DFT-PBEsol run on Nb₂C₃ in Cmcm finished: volume = 9.9 Å³/atom
MACE-MPA-0 (machine-learned potential) run on SnAuCu₄ in C2 finished: volume = 14.7 Å³/atom
DFT (LDA) run on C15 Al₂U, uniaxially strained by +2.4% along [001] finished: volume = 18.1 Å³/atom
rVV10 run on C₁₀H₁₂N₄O₅Se in P1 finished: volume = 9.4 Å³/atom
r²SCAN+rVV10 run on Sn2S3 in R-3m (remark: doubtful: it relaxed to a cell whose proportions differ from the given one's by over 8%) finished: volume = 25.3 Å³/atom [experiment: Sn2S3 (Pnma): volume = 23.28 Å³/atom (diffraction)]
DFT-r2SCAN run on Mg₆FeGe₂ in P6̄2m finished: volume = 18.7 Å³/atom
DFT-PBEsol run on WAu4 in I4/m finished: volume = 16.6 Å³/atom
DFT (LDA) run on moissanite-6H (SiC), P63mc symmetry prior to optimization finished: volume = 10.2 Å³/atom [experiment: volume = 10.36 Å³/atom (6-layer polytype, diffraction)]
DFT (LDA) run on SnGa in P6̄m2 finished: volume = 22.0 Å³/atom
DFT-PBEsol run on Cu₂Pt₉Ti in I4/mmm, I4/mmm configuration, 56% heteroatomic pairs finished: volume = 14.4 Å³/atom
PET-MAD-S 1.6 (machine-learned potential) run on Au₂BeF₄ in I4̄2m finished: volume = 14.2 Å³/atom
DFT-PBEsol run on CaCoO2 in P4/mmm, at 4 GPa finished: volume = 10.8 Å³/atom
optB88-vdW run on Pt3Al in Pm-3m finished: volume = 15.1 Å³/atom
DFT-r2SCAN run on SrO₂ in Pnma finished: volume = 17.4 Å³/atom [experiment: SrO2 (I4/mmm): volume = 13.76 Å³/atom (diffraction)]
DFT-r2SCAN run on LuY₂La₃O₉ in P3m1, -1.5% equibiaxial strain in (101̄0) finished: volume = 14.7 Å³/atom
DFT-HSE06 run on InAg₂ScS₄ in P2/m finished: volume = 23.8 Å³/atom